Simulation summary

crystal & space group & system & functional & result & lab value \\
\hline
ordered CdS$_{0.5}$Se$_{0.5}$ & #123 & - & GGA-PBE & calculated density 6.310 g cm⁻³; ⟨d$_{NN}$⟩ 2.806 Å; a 3.968 Å; lattice constant c 5.613 Å; avg. NN distance at the Cd site (6 neighbors) 2.806 Å & - \\
NbWCN & #25 & - & GGA-PBEsol & calculated density 11.95 g cm⁻³; ⟨d$_{NN}$⟩ 2.186 Å; a 2.918 Å; b lattice parameter 5.685 Å; lattice constant c 5.071 Å; avg. NN distance at the W site (6 neighbors) 2.187 Å & - \\
Zn$_3$Sn$_2$O$_5$ & #160 & - & GGA-PBEsol & calculated density 6.159 g cm⁻³; ⟨d$_{NN}$⟩ 2.059 Å; a 3.255 Å; lattice constant c 45.27 Å; avg. NN distance at the Sn site (4 neighbors) 2.296 Å & - \\
CoSO4 & Cmcm & - & GGA-PBEsol & calculated density 3.927 g cm⁻³; ⟨d$_{NN}$⟩ 1.566 Å; a 5.178 Å; b lattice parameter 7.843 Å; lattice constant c 6.455 Å; avg. NN distance at the Co site (6 neighbors) 2.081 Å & density 3.87 g/cm³ (low-temperature orthorhombic, NiSO4 type, powder, 298 K), a = 5.198 Å (298 K, powder X-ray diffraction, on the paper's own axes) \\
Pd$_3$CoSi$_8$ & #47 & - & GGA-PBEsol & calculated density 5.615 g cm⁻³; ⟨d$_{NN}$⟩ 2.377 Å; a 3.902 Å; b lattice parameter 5.770 Å; lattice constant c 7.919 Å; avg. NN distance at the Pd site (8 neighbors) 2.479 Å & - \\
Ge$_2$SbScTe$_5$ & #156 & - & rev-vdW-DF2 & calculated density 6.018 g cm⁻³; ⟨d$_{NN}$⟩ 2.932 Å; a 4.215 Å; lattice constant c 17.04 Å; avg. NN distance at the Sc site (6 neighbors) 2.951 Å & - \\
ordered TlBr$_{0.5}$Cl$_{0.5}$ & #123 & - & GGA-PBEsol & calculated density 7.656 g cm⁻³; ⟨d$_{NN}$⟩ 3.330 Å; a 5.432 Å; lattice constant c 3.852 Å; avg. NN distance at the Tl site (8 neighbors) 3.330 Å & - \\
ZrTa2C3 & C2/c & - & GGA-PBE & calculated density 11.55 g cm⁻³; ⟨d$_{NN}$⟩ 2.247 Å; a 5.569 Å; b lattice parameter 9.636 Å; lattice constant c 5.561 Å; lattice angle β of the conventional cell 109.5 ° & - \\
ZrSi2CGe2 & P3m1 & - & GGA-PBE & calculated density 5.011 g cm⁻³; ⟨d$_{NN}$⟩ 2.227 Å; a 3.181 Å; lattice constant c 11.53 Å; avg. NN distance at the Zr site (4 neighbors) 2.834 Å & - \\
double perovskite BYNO & - & (001) biaxial strain, ε = +1.5% & r2SCAN meta-GGA & calculated density 5.928 g cm⁻³; ⟨d$_{NN}$⟩ 2.225 Å; minimum first-shell distance around Ba 3.005 Å; first-shell Ba bond distance (max.) 3.038 Å; out-of-plane strain normal to (001) -0.733 % & unstrained Ba2YNbO6 (Fm-3m): density 6.11 g/cm³ \\
KAsO$_2$ (potassium arsenite) & #166 & - & GGA-PBEsol & calculated density 4.307 g cm⁻³; ⟨d$_{NN}$⟩ 2.327 Å; a 3.275 Å; lattice constant c 18.18 Å; avg. NN distance at the As site (6 neighbors) 2.214 Å & - \\
Pd$_2$CoNb$_3$Ge$_3$ & #38 & - & GGA-PBE & calculated density 9.126 g cm⁻³; ⟨d$_{NN}$⟩ 2.512 Å; a 3.800 Å; b lattice parameter 11.46 Å; lattice constant c 6.421 Å; average distance from the Nb site to its first coordination shell 2.834 Å & - \\
beta-scandium & - & - & GGA-PBEsol & calculated density 3.129 g cm⁻³; ⟨d$_{NN}$⟩ 3.141 Å; a 3.627 Å; avg. NN distance at the Sc site (8 neighbors) 3.141 Å & a = 3.752 Å (β, bcc, 1623 K); Sc (α, P63/mmc): density 2.99 g/cm³ (293 K) \\
rock-salt zirconium nitride & #225 & (001) biaxial strain, ε = +1.5% & GGA-PBEsol & calculated density 7.220 g cm⁻³; ⟨d$_{NN}$⟩ 2.265 Å; minimum first-shell distance around Zr 2.265 Å; first-shell Zr bond distance (max.) 2.311 Å; out-of-plane strain normal to (001) -0.528 % & unstrained ZrN (B1, Fm-3m): density 7.3 g/cm³ (X-ray) \\
BiSbTe3 & R3m & - & PBE+D3(BJ) & calculated density 7.287 g cm⁻³; ⟨d$_{NN}$⟩ 3.063 Å; a 4.331 Å; lattice constant c 30.04 Å; average distance from the Te site to its first coordination shell 3.118 Å & - \\
Si$_3$As$_4$ & #220 & - & GGA-PBE & calculated density 4.198 g cm⁻³; ⟨d$_{NN}$⟩ 2.422 Å; a 8.469 Å; avg. NN distance at the As site (3 neighbors) 2.422 Å & - \\
LaAlO$_3$ (lanthanum aluminate) & #194 & - & GGA-PBE & calculated density 5.157 g cm⁻³; ⟨d$_{NN}$⟩ 1.980 Å; a 3.741 Å; lattice constant c 11.36 Å; closest interatomic contact involving aluminum 1.777 Å & LaAlO3 (perovskite, R-3c): density 6.532 g/cm³ (from unit-cell volume) \\
Ga$_2$HgAs$_2$ & #65 & - & DFT-LDA & calculated density 8.271 g cm⁻³; ⟨d$_{NN}$⟩ 2.646 Å; a 3.764 Å; b lattice parameter 19.16 Å; lattice constant c 2.728 Å; avg. NN distance at the Hg site (6 neighbors) 2.756 Å & - \\
ordered CuAl$_{0.5}$Ga$_{0.5}$O$_2$ & #164 & - & GGA-PBEsol & calculated density 5.726 g cm⁻³; ⟨d$_{NN}$⟩ 1.875 Å; a 2.912 Å; lattice constant c 11.37 Å; avg. NN distance at the Al site (6 neighbors) 1.930 Å & - \\
ZnSiN$_2$ (zinc silicon nitride) & #166 & - & GGA-PBE & calculated density 5.727 g cm⁻³; ⟨d$_{NN}$⟩ 2.003 Å; a 2.844 Å; lattice constant c 15.09 Å; avg. NN distance at the Si site (6 neighbors) 1.928 Å & - \\
Al3GaN4 & P3m1 & - & GGA-PBE & calculated density 3.922 g cm⁻³; ⟨d$_{NN}$⟩ 1.916 Å; a 3.152 Å; lattice constant c 10.17 Å; avg. NN distance at the Al site (4 neighbors) 1.913 Å & - \\
Mg2Zn2S3Te & P3m1 & - & GGA-PBE & calculated density 3.497 g cm⁻³; ⟨d$_{NN}$⟩ 2.454 Å; a 4.056 Å; lattice constant c 13.44 Å; avg. NN distance at the Mg site (4 neighbors) 2.548 Å & - \\
AgMo & #166 & - & GGA-PBEsol & calculated density 10.70 g cm⁻³; ⟨d$_{NN}$⟩ 2.737 Å; a 2.737 Å; lattice constant c 14.63 Å; avg. NN distance at the Ag site (12 neighbors) 2.821 Å & - \\
InCuC$_2$O$_6$ & #148 & - & GGA-PBEsol & calculated density 4.801 g cm⁻³; ⟨d$_{NN}$⟩ 1.473 Å; a 4.783 Å; lattice constant c 15.62 Å; avg. NN distance at the In site (6 neighbors) 2.180 Å & - \\
ordered Cd$_{0.75}$Hg$_{0.25}$S & #156 & - & GGA-PBEsol & calculated density 5.532 g cm⁻³; ⟨d$_{NN}$⟩ 2.530 Å; a 4.140 Å; lattice constant c 26.94 Å; avg. NN distance at the S site (4 neighbors) 2.532 Å & - \\
HfZrO4 & I41/a & - & GGA-PBEsol & calculated density 8.420 g cm⁻³; ⟨d$_{NN}$⟩ 2.064 Å; a 5.054 Å; lattice constant c 10.31 Å; closest interatomic contact involving zirconium 2.060 Å & - \\
Ag4Te3 & R-3m & - & GGA-PBEsol & calculated density 8.235 g cm⁻³; ⟨d$_{NN}$⟩ 2.846 Å; a 4.188 Å; lattice constant c 32.43 Å; average distance from the Te site to its first coordination shell 2.882 Å & - \\
TaFePtNi & P4mm & - & GGA-PBE & calculated density 14.39 g cm⁻³; ⟨d$_{NN}$⟩ 2.614 Å; a 2.770 Å; lattice constant c 7.381 Å; avg. NN distance at the Ta site (12 neighbors) 2.770 Å & - \\
alpha-tin selenide & - & - & rVV10 & calculated density 5.703 g cm⁻³; ⟨d$_{NN}$⟩ 2.816 Å; a 11.86 Å; b lattice parameter 4.249 Å; lattice constant c 4.568 Å; avg. NN distance at the Se site (3 neighbors) 2.838 Å & density 6.18 g/cm³ (orthorhombic), a = 11.5, b = 4.15, c = 4.44 Å (orthorhombic GeS-type layered (gamma phase), ceramic, 300 K, Pnma setting, powder XRD, on the paper's own axes) \\
BiLiO$_2$ & #166 & - & GGA-PBE & calculated density 7.471 g cm⁻³; ⟨d$_{NN}$⟩ 2.388 Å; a 3.468 Å; lattice constant c 15.87 Å; avg. NN distance at the Li site (6 neighbors) 2.376 Å & - \\
PtTiS$_4$ & #10 & - & PBE+D3(BJ) & calculated density 5.654 g cm⁻³; ⟨d$_{NN}$⟩ 2.406 Å; a 5.439 Å; b lattice parameter 3.480 Å; lattice constant c 5.763 Å; lattice angle β of the conventional cell 91.83 ° & - \\
TiSSe & C2/m & - & PBE+D3(BJ) & calculated density 4.546 g cm⁻³; ⟨d$_{NN}$⟩ 2.445 Å; a 12.86 Å; b lattice parameter 3.414 Å; lattice constant c 5.927 Å; lattice angle β of the conventional cell 116.8 ° & - \\